Calculated properties

GaAu$_2$Zr$_3$ (space group No. 123); PBEsol; compression modulus 135 GPa
CdCs$_2$GeS$_4$ (space group No. 82); AM05; atomic volume 31.0 Å^3/atom
SnAl$_2$MgO$_6$ (space group No. 164); rVV10 (remark: without LO-TO splitting); top zone-centre optical mode 896 cm⁻¹
Ti$_4$ZrC$_5$ (space group No. 87), lattice fixed to that of TaTi$_4$C$_5$; LDA; density of states within about 0.2 eV of the Fermi energy 0.150 states/eV per atom
ThSrF$_6$ (space group No. 225); r2SCAN+D3(BJ) (remark: without LO-TO splitting); top zone-centre optical mode 564 cm⁻¹
V$_3$S$_5$Se (space group No. 156); PBEsol+SOC; density of states within about 0.2 eV of the Fermi energy 0.581 states/eV per atom; largest local spin magnetic moment μ$_{spin}$ 0.701 Bohr magnetons; largest magnitude of the atomic orbital moment μ$_L$ 0.015 Bohr magnetons
Cu$_4$ZrMg$_2$Ge (space group No. 123); PBEsol; compression modulus 99 GPa
GaB4As2P2Sb (space group P1); r²SCAN (remark: doubtful); conduction-band effective mass 0.30 m_e
SnTi$_2$Ca$_2$SiO$_{10}$ (space group No. 5), (010) biaxial strain, ε = +1.5%; PBEsol; wavenumber of the lowest-lying optical phonon at the Brillouin zone centre (negative if imaginary) -166.3 cm⁻¹
CuYS$_2$ (space group No. 156); r²SCAN (remark: without LO-TO splitting); top zone-centre optical mode 342 cm⁻¹
TiCu2Al (space group Fm-3m), +1.6% biaxial strain in the (001) plane; optB88-vdW; atomic volume 13.8 Å^3/atom; vs measured: unstrained TiCu2Al (Fm-3m): volume = 13.66 Å³/atom (diffraction)
L10 NiFe (space group P4/mmm), +2.4% shear strain between [001] and [100]; HSE06 (remark: doubtful: it relaxed to a cell whose proportions differ from the given one's by over 8%); calculated band gap E$_g$ 0.00 eV